Task: estimate the PBEsol+U result for thortveitite-type manganese pyrophosphate in C2/m, #12.
Answer: maximum local spin moment 4.521 Bohr magnetons

Q: What does r²SCAN+D3(BJ) give for WMoTe4 in Pmn21, #31?
A: The V/N is 26.0 Å³/atom.

Task: estimate the PBEsol result for the (11-20) surface of AgInSe2 (silver indium selenide) in P3m1, #156 (4.3-Å-thick slab).
Answer: avg. NN distance rNN 2.518 Å, slab thickness d between the centres of the outermost atoms 3.130 Å and closest atom–atom distance 2.506 Å

Q: What does PBEsol give for In2Ga2AlP5 in Cm, #8?
A: The V/N is 22.1 Å³/atom.

Task: estimate the LDA result for a two-dimensional crystal of TaMoSe4 in Cm, #8 (2-layer slab).
Answer: electronic density of states near the Fermi level (within about 0.2 eV) 0.600 states/eV per atom

Q: What does LDA give for the PbSnTe2(110) surface in P4/mmm, #123 (12.7-Å-thick slab)?
A: The IP is 4.57 eV.

Q: What does PBE+D3(BJ) give for a two-dimensional crystal of CdHfCl6 in R3, #146 (2-layer slab) (remark: doubtful: the reference from which the result counts may be unsound)?
A: The EA is 4.29 eV.

Task: estimate the PBEsol result for a V_Sc^× center in Sc2O2S (scandium oxysulfide) in P63/mmc, #194 (30 atoms/cell) (remark: doubtful).
Answer: total spin magnetic moment of the cell 0.920 Bohr magnetons

Q: What does PET-OMat-S (machine-learned potential) give for Cd2STe in P3m1, #156?
A: The V/N is 31.0 Å³/atom.

Q: What does PBE give for an Al_Ga^× center (site 1 of 2) in GaAl2N3 in Cm, #8 (36 atoms/cell)?
A: The computed largest gap near EF is 3.264 eV and the computed energy gap between occupied and unoccupied states is 3.264 eV.
Experiment gives GaAl2N3 (alloy, P63mc) a band gap of 4.87 eV (film, optical transmittance and reflectance).

Q: What does PBEsol give for a (010)-oriented film of HfVO4 (~13 Å slab cut parallel to {110} of the tetragonal parent structure, with Se occupying the outermost O sites)?
A: The avg. NN distance rNN is 1.993 Å, the z_max − z_min of the atomic positions is 14.05 Å and the distance from a substituted site to the nearest host atom in the film is 2.470 Å.

Task: estimate the vdW-DF-cx result for a two-dimensional crystal of GeC (germanium carbide) in Imm2, #44 (1L) (remark: doubtful).
Answer: electronic density of states near the Fermi level (within about 0.2 eV) 0.307 states/eV per atom

Task: estimate the PBEsol result for the PtNiSi2(100) surface in Pmn21, #31 (5.2-Å-thick slab).
Answer: avg. NN distance rNN 2.290 Å, slab thickness d between the centres of the outermost atoms 3.413 Å and closest atom–atom distance 2.231 Å

Q: What does PET-OMat-S (machine-learned potential) give for Y2Sc3N5 in I4/mmm, #139?
A: The heat of formation is -1.84 eV/atom.

Q: What does PBEsol give for a V_S^× center in Al2CS in R3m, #160 (biaxially strained by -2% in the (0001) plane (ordered-cell indices), supercell of 28 atoms)?
A: The computed largest gap near EF is 0.826 eV and the computed energy gap between occupied and unoccupied states is 0.826 eV.

Task: estimate the MACE-MPA-0 (machine-learned potential) result for Na4Mg2SeS3 in Fmm2, #42.
Answer: heat of formation -1.12 eV/atom

Q: What does PBEsol give for rutile manganese(II) fluoride?
A: The maximum local spin moment is 4.101 Bohr magnetons.
In the lab, MnF2 (P42/mnm) shows an ordered moment of 5 μB (rutile, for Mn).

Task: estimate the RPBE result for the (001) surface of ferrite (iron) (8.5-Å-thick slab) (remark: doubtful: it includes the strain energy of another functional's geometry).
Answer: surface energy σ 2.33 J m-2
As measured, Fe (bcc, Im-3m) has a mean surface energy of 2.1 J/m².

Q: What does PBEsol give for a V_O^× center (site 1 of 3) in Cd5ZnO6 in P-3m1, #164 (36-atom cell, chemical potentials of the pure elements)?
A: The defect formation energy is 2.90 eV.

Task: estimate the MACE-MPA-0 (machine-learned potential) result for W substituting for Hf (next to 2 C and 4 N) in Hf3C2N in I4/mmm (1 in 15).
Answer: ΔE_sub 3.36 eV

Q: What does PET-MAD-S 1.6 (machine-learned potential) give for the (110) surface of zinc-blende ZnS in F-43m (13.3 Å film)?
A: The surface energy σ is 0.54 J m-2.

Q: What does r2SCAN give for CoIr in P4/mmm, #123 (remark: doubtful: it includes the strain energy of another functional's geometry)?
A: The ΔH_mix from the Fm-3m end members Ir and Co is 109.9 meV per atom.

Q: What does LAK give for Ge4STe3 in Cm, #8?
A: The computed largest gap near EF is 0.314 eV and the computed energy gap between occupied and unoccupied states is 0.314 eV.

Task: estimate the r2SCAN result for a neutral F vacancy in Li4NF in I41/a (24-atom cell, from the pure elements) (remark: doubtful: it includes the strain energy of another functional's geometry).
Answer: defect formation energy 6.65 eV

Q: What does r²SCAN+D3(BJ) give for a neutral Se vacancy in SnGeS2Se2 in C2/m (36-atom cell)?
A: The computed largest gap near EF is 0.353 eV and the computed energy gap between occupied and unoccupied states is 0.000 eV.

Q: What does PET-MAD-S 1.6 (machine-learned potential) give for Al5PAs4 in Cm (remark: without LO-TO splitting)?
A: The highest-frequency Γ mode without LO–TO splitting is 415 cm-1.

Q: What does HSE06@PBE give for the InAlSb2(11-20) surface in R3m, #160 (11.2-Å-thick slab)?
A: The computed smallest direct gap is 1.281 eV.

Task: estimate the PBE result for In4N3As in Cm, #8.
Answer: electronic density of states near the Fermi level (within about 0.4 eV) 0.097 states/eV per atom

Q: What does LDA give for a H_i^× center in Al5BP6 in Cm, #8 (36 atoms/cell)?
A: The total spin magnetic moment of the cell is 1 Bohr magnetons and the maximum local spin moment is 0.236 Bohr magnetons.

Task: estimate the optB88-vdW result for the L11 NiCu(11-20) surface (4.9-Å-thick slab) (remark: doubtful).
Answer: electronic density of states near the Fermi level (within about 0.2 eV) 1.421 states/eV per atom

Task: estimate the LDA result for a two-dimensional crystal of PTaC2 in P3m1, #156 (2-layer slab).
Answer: electronic density of states near the Fermi level (within about 0.2 eV) 0.265 states/eV per atom

Task: estimate the LDA result for the NbW2CN2(11-20) surface in P-6m2, #187 (5.8-Å-thick slab).
Answer: work function Φ 4.71 eV